Simulation summary

Cs2LiGaF6 (space group P-3m1) by r²SCAN -> bulk modulus K 29 GPa
Bi3InSe6 (space group Pm) by r2SCAN+rVV10 -> bulk modulus K 34 GPa
ScMnGe2 (space group Pbam) by r²SCAN -> bulk modulus K 85 GPa
SrS2 (space group I4/mcm) by r²SCAN -> bulk modulus K 53 GPa
Fe13Si2 (space group P-1) by r²SCAN -> bulk modulus K 171 GPa
B20 FeSi by r²SCAN -> bulk modulus K 197 GPa; vs experiment: bulk modulus 172 GPa (B20, powder, X-ray diffraction in multianvil apparatus)
La3V2N6 (space group I4/mmm) by r²SCAN -> bulk modulus K 163 GPa
elpasolite Rb2NaGaF6 by r²SCAN -> bulk modulus K 49 GPa
ilmenite-type ZnGeO3 by r²SCAN -> bulk modulus K 195 GPa
Ca3ScAl8 (space group P-4m2) by r²SCAN -> bulk modulus K 68 GPa
Cd2ZnSe3 (space group Imm2) by r²SCAN -> bulk modulus K 55 GPa
anti-Ruddlesden-Popper Sr4Sb2O by r²SCAN -> bulk modulus K 45 GPa
Cs2CrF6 (space group I4/mmm) by r²SCAN -> bulk modulus K 19 GPa
Al2SiO4F2 (space group Pnma) by r²SCAN -> bulk modulus K 165 GPa; vs experiment: bulk modulus 170.1 GPa (topaz, single crystal, 293 K, Reuss value from single-crystal elastic constants)
Nb3Te2 (space group I4/mmm) by r2SCAN+rVV10 -> bulk modulus K 65 GPa
Ca2InN (space group Cmcm) by r²SCAN -> bulk modulus K 48 GPa